Simulation summary

- Cu [Fm-3m], 5 GPa: rSCAN average volume per atom 11.2 A^3/atom [experiment: Cu (Fm-3m) at ambient pressure: volume 11.81 Å³/atom (diffraction)]
- Pt2PdNiSi4 [Pm], 12 GPa: PET-OMat-S (machine-learned potential) average volume per atom 13.6 A^3/atom
- Ca2ZnGe [Fmmm]: SevenNet-l3i5 (machine-learned potential) average volume per atom 23.9 A^3/atom
- shandite-type Ni3Pb2Se2 [R-3m], -1.5% biaxial strain in the (10-10) plane: MACE-MPA-0 (machine-learned potential) average volume per atom 19.1 A^3/atom [experiment: unstrained Ni3Pb2Se2 (R-3m): volume 18.59 Å³/atom (diffraction)]
- Sr2BiAsO6 [I4/m]: MACE-MPA-0+D3(BJ) (machine-learned potential) average volume per atom 13.8 A^3/atom
- ordered In0.5Al0.5N [R-3m]: PET-OMat-S (machine-learned potential) average volume per atom 10.7 A^3/atom
- BeAl [P-6m2], 8 GPa: DFT (LDA) average volume per atom 11.4 A^3/atom
- wurtzite AlN, -1.5% [11-20] uniaxial strain: SevenNet-l3i5 (machine-learned potential) average volume per atom 10.5 A^3/atom [experiment: unstrained AlN (P63mc): volume 10.43 Å³/atom (diffraction)]
- CuFeZr2F11 [C2/m]: PBE+U average volume per atom 14.8 A^3/atom
- ordered In0.5Ga0.5P [P3m1]: DFT-PBE average volume per atom 23.8 A^3/atom
- NbCrAlC [P63mc]: PET-OMat-S (machine-learned potential) average volume per atom 13.1 A^3/atom
- alpha-Ta2C [P-3m1]: DFT-PBE average volume per atom 14.0 A^3/atom [experiment: volume 13.77 Å³/atom (293 K, diffraction)]